- hexagonal molybdenum ditelluride: HSE06@PBE calculated min. direct gap 1.447 eV; vs measured: smallest direct gap = 1.03 eV (room-temperature photoluminescence)
- NbW3SeS3Te4 (Pm, #6): optB88-vdW (remark: doubtful) N(E) within ~0.4 eV of E_F 0.297 states/eV per atom
- CdHgS2 (R3m, #160), (11-20) facet, 8.4 Å film: GGA-PBE electron affinity (EA) 4.68 eV
- GeSi2C2Sn (P3m1): GGA-PBE N(E) within ~0.4 eV of E_F 0.128 states/eV per atom
- Si4Ge3C (P-43m, #215): WC (remark: doubtful: it includes the strain energy of another functional's geometry) enthalpy of mixing ΔH_mix from the F-43m end members SiGe and SiC 258.9 meV per atom
- CaCuP (P6_3/mmc, #194): PET-MAD-S 1.6 (machine-learned potential) formation energy per atom -1.00 eV atom⁻¹
- MnVO4 (Cmmm), (100) surface, 12.6 Å film: RPBE calculated bandgap energy 0.00 eV
- MgCdS2 (R3m), Br substituting for S (next to 1 Cd and 3 Mg), 1 in 14: PBE+D3(BJ) calculated maximum gap around the Fermi energy 1.921 eV, calculated E_gap (HOMO-LUMO) 0.000 eV
- ZrN (P63/mmc), under +0.8% of biaxial strain in the (0001) plane: GGA-PBEsol lattice constant a 3.190 Å, cell length c 5.420 Å
- In3AuSn (Cm, #8), (010) facet, 3.5 Å film: GGA-PBEsol average nearest-neighbor distance ⟨d_NN⟩ 2.894 Å, separation of the film's two opposite outermost atomic planes 3.659 Å, minimum interatomic distance 2.818 Å
- Hf2Zr2NbC3N2 (Imm2, #44): r²SCAN mean atomic volume 12.1 A^3/atom
- WMo3STe7 (Pm, #6), substitutional arsenic on the sulfur site, 1 in 4: PBE+D3(BJ) substitution energy 1.32 eV
- Sn3CuO4 (P4mm): rVV10 (remark: doubtful) N(E) within ~0.4 eV of E_F 0.192 states/eV per atom
- Co3Fe (Pm-3m, #221), (111) facet, 4.0 Å film: GGA-PBE N(E) within ~0.2 eV of E_F 1.353 states/eV per atom, DOS spin polarization near E_F -72.62 %, maximum spin magnetic moment on a single atom 2.686 Bohr magnetons
- YSc4N5 (R-3m), C substituting for N (site 2 of 3), 1 in 15: GGA-PBEsol (remark: doubtful) net spin magnetisation per cell 0.171 Bohr magnetons, maximum spin magnetic moment on a single atom 0.065 Bohr magnetons
- ferroelectric lithium tantalate, substitutional niobium on the tantalum site, 1 in 8: GGA-PBEsol lattice constant a 5.142 Å, cell length c 13.78 Å, average of the 6 shortest interatomic distances from the doping site 1.991 Å, lattice volume change on a per-atom basis -0.033 %
- CdHgBe2S4 (P3m1, #156), (11-20) facet, 3.7 Å film: r2SCAN+SOC (remark: doubtful: it includes the strain energy of another functional's geometry) surface formation energy 0.15 J/m²
- Sc2InGaN4 (P2_1/m, #11), (010) facet, 4.7 Å film: GGA-PBEsol surface formation energy 2.27 J/m²
- low quartz (silica): PET-OMat-S (machine-learned potential) mean atomic volume 13.3 A^3/atom; vs measured: volume = 12.54 Å³/atom (diffraction)
- IrCoAl2 (Fm-3m, #225), (110) facet, 8.3 Å film: LDA (remark: doubtful: it includes the strain energy of another functional's geometry) surface formation energy 2.55 J/m²
- RbF (rubidium fluoride) (Fm-3m, #225), (001) facet, 16.4 Å film: RPBE calculated min. direct gap 4.835 eV; vs measured: bulk RbF (Fm-3m): band gap = 10.4 eV
- ScInGa2Al4O12 (Pm, #6): mBJ (remark: doubtful) directionally averaged hole effective mass (harmonic mean) 4.044 m₀
- Fe2GeSi (P2_1, #4), (001) facet, 4.5 Å film: MACE-MPA-0 (machine-learned potential) surface formation energy 1.77 J/m²
- Ga3Al3AsP5 (Cm): r²SCAN avg. distance from As to its 4 NNs 2.437 Å, avg. distance from P to its 4 NNs 2.371 Å